Computed values

Zn4GeSi3N8 (P-4) / vdW-DF-C09 / calculated band-gap energy: 3.09 eV
h-tungsten(VI) oxide (P6/mmm, no. 191), -1% equibiaxial strain in (101̄0) / PBEsol / V/N: 14.8 Å^3/atom [expt.: unstrained WO3 (P6/mmm): volume 14.99 Å³/atom (diffraction)]
MnFe2Ni9 (Cmmm) / PET-OMat-S (machine-learned potential) / polycrystalline shear modulus in the Voigt-Reuss-Hill approximation: 93.84 GPa / polycrystalline Young's modulus (Hill): 238.3 GPa
h-BN (P63/mmc), +0.75% shear strain between [11-20] and [1-100] / optB88-vdW (remark: doubtful) / hole effective mass (harmonic mean over directions): 0.980 m0